First-principles data

crystal, space group, system, functional, remark, result, observed
GaAl3N3P, Amm2, at 1.5 GPa, DFT-PBEsol, -, V/N 13 Å3/atom, -
LaScNi2Sn2, P-3m1, -, DFT-HSE06, -, calculated energy band gap 0.0 eV, -
trigonal PbK₂Cl₆, #164, -, mBEEF, doubtful, hole effective mass (harmonic mean over directions) 1.852 m_e, -
hexagonal HfTe, #187, at 4 GPa, TM, -, V/N 22 Å3/atom, -
tetragonal Sn₂AgMgSr, #119, "uniaxial [001] strain of +3%, laterally clamped", SevenNet-l3i5 (machine-learned potential), -, strain energy 4.544 meV atom⁻¹; uniaxial stress (tension positive) 1.714 GPa, -
RhScAl2S6, R-3, -, DFT-PBEsol, -, εs 19, -
HgTl2SnI4, C2/m, -, DFT-HSE06, doubtful, hole effective mass (harmonic mean over directions) 0.671 m_e, -
HfIn2Zn, I-4m2, -, HISS, -, elastic constant C13 52.45 GPa; elastic constant C33 147.6 GPa; elastic constant C44 51.90 GPa; polycrystalline Poisson's ratio ν (Hill average) 0.260; polycrystalline longitudinal elastic wave velocity vl 4.093 km s⁻¹; S-wave velocity of the polycrystalline material 2.332 km s⁻¹, -
monoclinic Au₅Rh₃Ta₄, #8, -, DFT-PBEsol, -, formation energy per atom -0.2 eV atom⁻¹, -
CsNaHgSe2, I-4m2, on the lattice of CsNaHgTe2, vdW-DF-C09, -, softest optical mode frequency at q = 0 (negative if unstable) 26.99 1/cm, -
rhombohedral ordered Sn₀.₂Ge₀.₂Si₀.₆, #160, -, MS2, doubtful: it includes the strain energy of another functional's geometry, formation energy per atom 0.1 eV atom⁻¹, -
cubic perovskite BaNbO3, Pm-3m, -, SevenNet-0 (machine-learned potential), without LO-TO splitting, maximum zone-center phonon frequency (no LO-TO splitting) 455 1/cm, -
HgSc2Se2Te2, C2, +3% biaxial strain in the (001) plane, DFT-HSE06, -, calculated energy band gap 1.8 eV, -
trigonal In₂Sc₃YN₆, #156, "+4.5% (101̄0) biaxial strain, out-of-plane dimension fixed", DFT-r2SCAN, -, strain energy 66.59 meV atom⁻¹; direction-averaged in-plane stress σip (positive for tension) 17.31 GPa, -
rhombohedral Zn₂RbBO₃Br₂, #155, -, PBEsol0, -, calculated energy band gap 6.0 eV, optical gap 5.79 eV (UV absorption edge)
orthorhombic Zr₃B₄, #71, lattice fixed to that of Ti₃B₄, rSCAN, -, "near-Fermi-level density of states (DOS, window half-width ≈ 0.2 eV) 0.372 states/eV per atom", -
rhombohedral GaS, #166, uniaxially strained by -1% along [0001], evGW@r2SCAN, -, "calculated direct gap Eg,dir 3.200 eV", "GaS (3-layer polytype, R-3m): band gap 2.55 eV (film, room-temperature photoluminescence)"
rhombohedral Cd₄SSeTe₂, #160, -, PET-MAD-S 1.6 (machine-learned potential), -, Voigt–Reuss–Hill shear modulus 14.74 GPa; Hill-averaged Young's modulus 39.75 GPa; elastic constant C11 67.19 GPa; elastic constant C12 32.86 GPa; elastic constant C13 30.10 GPa; elastic constant C33 74.19 GPa, -
trigonal Al₂SrC₂, #164, -, DFT-r2SCAN, -, V/N 14 Å3/atom, -
tetragonal Ca₂SrNSb, #123, -, DFT-PBEsol, doubtful: the gap is so narrow that the bands may be inverted, hole effective mass (harmonic mean over directions) 0.122 m_e, -
trigonal Nb₂TaMoC₂, #156, -, DFT-HSE06, doubtful: it includes the strain energy of another functional's geometry, formation energy per atom -0.6 eV atom⁻¹, -
monoclinic ordered Ba₀.₅Sr₀.₅Bi₅, #12, -, vdW-DF2, -, "near-Fermi-level density of states (DOS, window half-width ≈ 0.4 eV) 0.534 states/eV per atom", -
hexagonal-diamond Ge, #194, -, DFT-r2SCAN, -, V/N 23 Å3/atom, "Ge (Fd-3m): volume 22.63 Å³/atom (298 K, diffraction)"
Ca2ZrSnN4, P2/m, at 2 GPa, DFT-HSE06, -, calculated energy band gap 2.2 eV, -
monoclinic ScLaO₃, #11, -, DFT-r2SCAN, -, bulk modulus B0 101 GPa, -
tetragonal AlAu₂Pt, #140, -, BEEF-vdW, -, formation energy per atom -0.3 eV atom⁻¹, -
rhombohedral Cr₂NbC₂, #166, "uniaxial [11̄00] strain of +1.5%, laterally clamped", HISS, "doubtful: a control may not isolate what it is meant to, or may not be quite as described", "near-Fermi-level density of states (DOS, window half-width ≈ 0.2 eV) 0.573 states/eV per atom; strain energy 0.706 meV atom⁻¹; uniaxial stress (tension positive) 6.836 GPa", -
tetragonal GeHf₂SiSb₂, #115, lattice fixed to that of GeNb₂SiSb₂, DFT-PBEsol, -, "near-Fermi-level density of states (DOS, window half-width ≈ 0.2 eV) 0.303 states/eV per atom; unscreened plasma energy averaged over polarisation directions 4.641 eV; basal-plane Drude plasma energy ħω_p 5.327 eV; Drude plasma energy ħω_p along the c axis 2.804 eV; orientation-averaged ρλ product 17.05 10⁻¹⁶ Ω m²; ρλ figure of merit for basal-plane transport 12.95 10⁻¹⁶ Ω m²", -
L10 MnPd, P4/mmm, "-2.25% uniaxial strain along [110], other dimensions held", DFT (LDA), -, total magnetic moment per atom 0.0 μB/atom, -
MgZrRuCu, P4mm, -, rSCAN, doubtful, "near-Fermi-level density of states (DOS, window half-width ≈ 0.2 eV) 0.644 states/eV per atom; average electron speed at the Fermi level 3.412 10⁵ m/s", -
tetragonal Au₂Ir, #139, -, DFT-r2SCAN, -, "near-Fermi-level density of states (DOS, window half-width ≈ 0.2 eV) 0.700 states/eV per atom; average electron speed at the Fermi level 4.923 10⁵ m/s; spin polarization ratio near the Fermi energy -33.17 %; maximum local spin moment 0.800 Bohr magnetons; unscreened plasma energy averaged over polarisation directions 6.230 eV; basal-plane Drude plasma energy ħω_p 6.703 eV", -
Na3PSe4, Pmn21, -, DFT-PBEsol, -, conduction-band effective mass 0.38 m_e, -